| formula | space group | system | functional | remark | result | experiment |
|---|---|---|---|---|---|---|
| CuAl2-type CrSb2 | I4/mcm | neutral Li interstitial, 24-atom cell, Cr-rich | r2SCAN | doubtful: it includes the strain energy of another functional's geometry | formation energy 1.99 eV | - |
| intermetallic ThRh2 | P63/mmc | (10-10) face, film thickness 16.2 Å | MACE-MPA-0 (machine-learned potential) | - | surface energy σ 1.53 J/m² | - |
| B2CSe | R3m | neutral V_{Se} defect, 28-atom cell, chemical potentials of the pure elements | r²SCAN+rVV10 | doubtful: it includes the strain energy of another functional's geometry | formation energy 0.94 eV | - |
| 2H-CuInO2 | P63/mmc | neutral In vacancy, 32-atom cell, from the pure elements | PBEsol | - | formation energy 6.07 eV | - |
| lithium silver gold oxide (Li2AgAuO2) | Fmmm | - | PBEsol | - | lattice constant a 3.840 angstrom; b-axis length 12.56 angstrom; cell length c 13.03 angstrom | - |
| SbNbSe4 | P2/m | two-dimensional crystal, thickness of 2 layers | PBE+D3(BJ) | - | work function φ 5.28 eV | - |
| low quartz (SiO2) | - | (10-10) face, film thickness 5.7 Å | r2SCAN | - | surface energy σ 2.17 J/m² | surface energy = 1.03 J/m² (quartz, (10-10) face) |
| Mo3Se2STe3 | - | two-dimensional crystal | PBEsol | doubtful | CBM depth below vacuum 3.96 eV | - |
| Si3C | P3m1 | neutral V_{Si} defect (site 8 of 9), carbon-rich, 36 atoms/cell | LDA | doubtful: it includes the strain energy of another functional's geometry | formation energy 0.20 eV | - |
| wurtzite CdS | P63mc | (11-20) surface, 8.4 Å film | PBE | - | mean distance to the closest neighbouring atom 2.497 angstrom; distance between the top and bottom atomic planes of the slab 6.587 angstrom; smallest interatomic separation 2.468 angstrom | - |
| InAlN2 | I-42d | (110) surface, 6.6 Å film | LDA | doubtful: it includes the strain energy of another functional's geometry | surface energy σ 2.05 J/m² | - |
| magnesium zinc oxide (Mg6ZnO7) | C2/m | neutral V_{Mg} defect (site 3 of 3), cell size N_atoms = 42 | PBEsol+D3 | - | total spin moment per cell 2 μB; maximum site-projected spin moment 0.268 μB | - |
| ordered Ge0.3125Si0.6875 | Pm | neutral V_{Ge} defect (site 2 of 5), cell size N_atoms = 32 | PBE | - | average nearest-neighbor outward relaxation at the defect site -0.113 angstrom; largest displacement of a host atom 0.318 angstrom | - |
| Al3PAsSb | P3m1 | neutral V_{Sb} defect, 24-atom cell, chemical potentials of the pure elements | MACE-MPA-0 (machine-learned potential) | - | formation energy 2.16 eV | - |
| W | Im-3m | (111) surface, 4.6 Å film | optB86b-vdW | doubtful | density of electronic states g(E) within roughly 0.2 eV on either side of the Fermi level 0.632 states/eV per atom | - |
| C40 VSi2 | P6422 | (0001) surface, 12.6 Å film | BLYP | - | work function φ 3.57 eV | VSi2 (P6222): work function = 3.2 eV (298 K) |
| strontium hafnium zirconium oxide (Sr2HfZrO6) | P4/mmm | - | PBE | - | atomic volume 14.4 A^3/atom | - |
| intermetallic Ru2Pt2NiAl5 | P4mm | - | PBE | without LO-TO splitting | highest-frequency Γ mode without LO–TO splitting 373 cm^-1 | - |
| ordered PdGe0.5Si0.5 | Pmn21 | - | PBE | - | density of electronic states g(E) within roughly 0.2 eV on either side of the Fermi level 0.259 states/eV per atom | - |
| ilmenite-type NiTiO3 | - | - | PET-OMat-S (machine-learned potential) | not the ground state | atomic volume 10.4 A^3/atom | volume = 10.08 Å³/atom (diffraction) |
| CaC2 | I4/mmm | (001) surface, 12.7 Å film | LDA | - | ionization energy 6.09 eV | - |
| vacancy-ordered double perovskite Cs2SnI6 | - | neutral Ne_{i} defect, 36-atom cell, chemical potentials of the pure elements | PBEsol | - | formation energy 0.57 eV | - |
| TiSnS2Se2 | P2/m | - | PW91 | - | density of electronic states g(E) within roughly 0.2 eV on either side of the Fermi level 0.251 states/eV per atom | - |
| δ-AuSn | P63/mmc | - | PBE+D3(BJ) | - | calculated VBM–CBM gap 0.00 eV | band gap = 0 eV (B8_1, a metal, no gap) |
| ordered Sc0.5In0.5N | P4/mmm | - | PBE | - | calculated VBM–CBM gap 0.41 eV | - |
| quartz-type GeO2 | - | (0001) face, film thickness 7.6 Å | SCAN | - | CBM depth below vacuum 5.32 eV | - |
| tantalum vanadium carbide (Ta2VC3) | Immm | (010) face, film thickness 10.9 Å | optB88-vdW | - | density of electronic states g(E) within roughly 0.2 eV on either side of the Fermi level 0.464 states/eV per atom | - |
| rock salt SnC | - | Li_{Sn} defect, on 1 of 16 sublattice sites | PBE+D3 | doubtful | density of electronic states g(E) within roughly 0.4 eV on either side of the Fermi level 0.431 states/eV per atom | - |
| niobium oxide (Nb2O5) | Pmmn | (010) face, film thickness 6.4 Å | PBEsol | - | ionization energy 5.80 eV | Nb2O5 (phase not stated): ionisation energy = 7.79 eV |
| BN | P-6m2 | sheet, 1 layer | rev-vdW-DF2 | - | ionization energy 5.97 eV | - |
| intermetallic AuInSn | R-3m | (0001) face, film thickness 15.3 Å | PBEsol | - | density of electronic states g(E) within roughly 0.2 eV on either side of the Fermi level 0.417 states/eV per atom | - |
| LaLuTaAsO8 | Cm | - | MACE-MPA-0 (machine-learned potential) | - | bulk modulus B 157 GPa | - |